WC gives BaB2PbO6 in R-3 a hole mass (harmonic mean over directions) of 2.625 m_e.

r2SCAN+rVV10 predicts that Mn₂CoIn in F-43m, No. 216 (remark: not the ground state) has a volume of 14.4 Å³/atom.

MACE-MPA-0 (machine-learned potential) gives Ca2SnSe2S in Imm2 a bulk modulus of 49 GPa.

HSE06 gives InAl₃N₂P₂ in P3m1, No. 156 (remark: without LO-TO splitting) a highest zone-center phonon frequency of 720 cm-1.

HSE06 gives YAlN₂ in P2/m, No. 10 (on the lattice of ScAlN2) a calculated smallest direct gap of 1.209 eV.

r2SCAN predicts that BeMg₄S₄Te in R3m, No. 160 has a formation energy of -1.32 eV/atom.

BLYP predicts that ilmenite-type cobalt titanium trioxide has a density of states within about 0.2 eV of the Fermi level of 0.548 states/eV per atom, a spin polarisation near the Fermi level of -100 % and a largest spin moment on one atom of 2.508 μB. Experiment gives it an ordered moment of 3.08 μB (for Co, at 1.5 K, by neutron diffraction, on a powder).

LDA predicts that SnZnS2 in P3m1 has a calculated smallest direct gap of 0.853 eV.

PBEsol predicts that ScInGa₂N₄ in R-3m, No. 166 (+2.4% biaxial strain in the (0001) plane) has a volume of 11.0 Å³/atom.

r2SCAN predicts that FeRu₃Al₄ in P4/mmm, No. 123 has a net magnetic moment of 0.31 μB/atom.

PBEsol gives NaCaP in P-62m, No. 189 a density of 2.342 g/cm³, a mean distance to the nearest neighbour of 2.885 Å, a lattice constant a of 7.346 Å, a lattice constant c of 4.281 Å and a mean distance from the Ca site to its 15 nearest neighbours of 3.393 Å.

MACE-MPA-0 (machine-learned potential) gives InAu2Al in P4/mmm (remark: doubtful: it relaxed to a cell whose proportions differ from the given one's by over 8%) a formation energy of -0.13 eV/atom.

r2SCAN gives BaSrLaNbO6 in Cm a density of 5.854 g/cm³, a mean distance to the nearest neighbour of 2.158 Å, a lattice constant a of 10.36 Å, a lattice constant b of 6.039 Å, a lattice constant c of 6.096 Å and a β of the conventional cell of 124.7 °.

PBEsol predicts that Ni5SnSb in P4/mmm has a phonon-limited resistivity at 300 K of 15.1 μΩ cm.

PET-OMat-S+D3(BJ) (machine-learned potential) predicts that ZnGeO₃ (zinc metagermanate) in Amm2, No. 38 (+1.6% uniaxial strain along [010]) has an energy relative to the unstrained cell of 2.214 meV/atom and a uniaxial stress, positive in tension of 3.050 GPa.

r2SCAN gives CaSb₂ZrO₆ in R3, No. 146 (remark: doubtful) a mean electron effective mass of 0.73 m_e.

MGGAC predicts that SrCaAl4O8 in F-43m has a mean electron effective mass of 0.37 m_e.

HISS predicts that ZnInAsTe in R3m, No. 160 has a volume of 28.2 Å³/atom.

LDA gives Pd₂CuAl in I4/mmm, No. 139 a volume of 13.1 Å³/atom.

DD-RSH-CAM gives dolomite CaMgC₂O₆ a calculated band gap of 10.17 eV.

PET-MAD-S 1.6 (machine-learned potential) gives Ba₂CaSnS₄ in P2/m, No. 10 a volume of 28.3 Å³/atom.

r2SCAN predicts that AlBNP in Pmc21 (+2% biaxial strain in the (001) plane) has a lattice constant a of 3.288 Å, a lattice constant b of 5.828 Å, a lattice constant c of 4.959 Å, a density of 2.893 g/cm³, a mean distance to the nearest neighbour of 1.791 Å and a shortest distance from P to its first shell of neighbours of 2.060 Å.

LDA gives LaNi₂Ge₂ in I4/mmm, No. 139 a volume of 16.6 Å³/atom.

GLLB-SC gives AgCu2PS4 in Pmn21 (+1.6% biaxial strain in the (001) plane, other dimensions held) a calculated band gap of 2.39 eV.

HSE06 gives ZnNi in R-3m, No. 166 a density of states within about 0.2 eV of the Fermi level of 0.470 states/eV per atom.

PET-OMat-S (machine-learned potential) gives Co₃Rh in Pm-3m, No. 221 a lowest optical phonon at the zone centre (negative if imaginary) of 125.5 cm⁻¹.

PBEsol predicts that MgCdZn2Te4 in R3m has an elastic Debye temperature of 189.6 K.

revPBE0 gives Be₄Mg₃Se₂Te₅ in R3m, No. 160 a volume of 25.5 Å³/atom.

TM gives CaZnOSe in P6₃mc, No. 186 a mean electron effective mass of 0.22 m_e.

LDA gives inverse Heusler Ti₂CoGa a density of states within about 0.2 eV of the Fermi level of 1.068 states/eV per atom, a mean Fermi velocity of 1.480 10⁵ m/s, a spin polarisation near the Fermi level of 74.13 % and a largest spin moment on one atom of 1.067 μB.

PBEsol gives Be2CuInS4 in I-42m (remark: without LO-TO splitting) a highest zone-center phonon frequency of 549 cm-1.

HSE06 predicts that ZrSi2O6 in P-31m has a calculated smallest direct gap of 5.701 eV.